Computed values

With r2SCAN+rVV10, we obtain for the (010) surface plane of WMo in Cmmm (t_film = 9.0 Å) a density of states within about 0.2 eV of the Fermi level of 0.725 states/eV per atom.
Calculations on the (11-20) surface of TiP in P63/mmc (8.6 Å film) with PBEsol yield a work function of 4.31 eV.
Calculations on Al₆AsP₂Sb₃ in P31m with HSE06@PBE yield a theoretical band gap of 0.92 eV.
Calculations on the (010) surface plane of MnPd₄Zn in P2₁/m (t_film = 4.1 Å) with PBE (remark: not the ground state) yield a work function of 4.70 eV.
Calculations on the (100) surface plane of Fe₂Co in Fmmm (t_film = 4.2 Å) with PBEsol yield a theoretical band gap of 0.00 eV.
With PBEsol, we obtain for the (010) surface plane of LaTaO₄ in P2/c (t_film = 11.3 Å) a surface energy of 0.65 J/m2.
Calculations on a neutral V_Zr center (site 1 of 3) in ZrSiC₂ in P3m1 (36 atoms per supercell, pure elements as reference) with PBEsol yield a formation energy of 7.08 eV.
With PBEsol, we obtain for LiC6 in P6/mmm a lattice constant a of 4.310 Å, a lattice constant c of 3.649 Å, a density of 2.235 g/cm³, a mean distance to the nearest neighbour of 1.561 Å and a shortest distance between two atoms of 1.434 Å. Experimentally, LiC6 (P6/mmm) has a = 4.305, c = 3.706 Å (first-stage graphite intercalation compound).
With MACE-MPA-0 (machine-learned potential), we obtain for alpha-quartz GeO2 in P3121 a volume of 14.4 Å³/atom. Measurements on it find a volume of 13.54 Å³/atom (298 K, diffraction).
Calculations on the (001) surface plane of NaO₃Br in P2₁3 (t_film = 13.3 Å) with PBEsol yield an electron affinity of 2.50 eV.
Calculations on TiTaAl₄ in Amm2 with PBE yield a density of states within about 0.2 eV of the Fermi level of 0.405 states/eV per atom.
Calculations on Sn₃ZnO₄ in Pmm2 with PBE+D3(BJ) yield a lattice constant a of 3.811 Å, a lattice constant b of 7.773 Å and a lattice constant c of 4.703 Å.
Calculations on RhIrO₄ in Cmmm with PW91 (remark: doubtful: it includes the strain energy of another functional's geometry) yield a formation energy of -0.90 eV/atom.
Calculations on TiSnS₄ in P2/m with PBE+D3(BJ) yield a formation energy of -0.91 eV/atom.
With r2SCAN, we obtain for a neutral Liᵢ center in CuPt-type Ga₂AsSb (cell size N_atoms = 52) (remark: doubtful) a density of states within about 0.4 eV of the Fermi level of 0.070 states/eV per atom.
With optB88-vdW, we obtain for the (11-20) surface of Cd4ZnTe5 in R3m (6.8 Å film) (remark: doubtful: it includes the strain energy of another functional's geometry) a surface energy of 0.34 J/m2.
Calculations on a Nb_W center (site 2 of 4) in W₄Se₅Te₃ in P3m1 (substituted fraction x = 1/12) with PBE+D3(BJ) yield a lattice constant a of 3.374 Å, a lattice constant c of 26.16 Å, a mean distance from the doped site to its 6 nearest neighbours of 2.660 Å and a change in volume per atom of 0.232 %.
With PBEsol, we obtain for Gd₂O₂Se in I4/mmm a largest spin moment on one atom of 6.776 μB.
Calculations on BiSbTe₃ in Cm with SevenNet-0+D3(BJ) (machine-learned potential) (remark: without LO-TO splitting) yield a highest zone-center phonon of 157 cm-1. In the lab, BiSbTe3 (alloy, R-3m) shows a highest zone-centre phonon of 155.5 cm⁻¹ (Raman).
Calculations on a neutral V_Si center in Be₂GeSiAs₄ in I-4 (40 atoms per supercell, pure elements as reference) with PBE+D3(BJ) yield a formation energy of 3.54 eV.
Calculations on the (100) surface plane of t-HfO₂ (t_film = 7.2 Å) with HSE06@PBE yield an ionization potential of 7.06 eV.
With rev-vdW-DF2, we obtain for CoPtNi in P3m1 a density of states within about 0.4 eV of the Fermi level of 1.250 states/eV per atom, a spin polarisation near the Fermi level of -65.50 % and a largest spin moment on one atom of 1.823 μB.
With LDA, we obtain for Al4MgZnO8 in F-43m a formation energy of -3.21 eV/atom.
With r2SCAN, we obtain for a neutral V_Si center in A15 Mo₃Si in Pm-3n (cell size N_atoms = 32) a density of states within about 0.4 eV of the Fermi level of 0.458 states/eV per atom.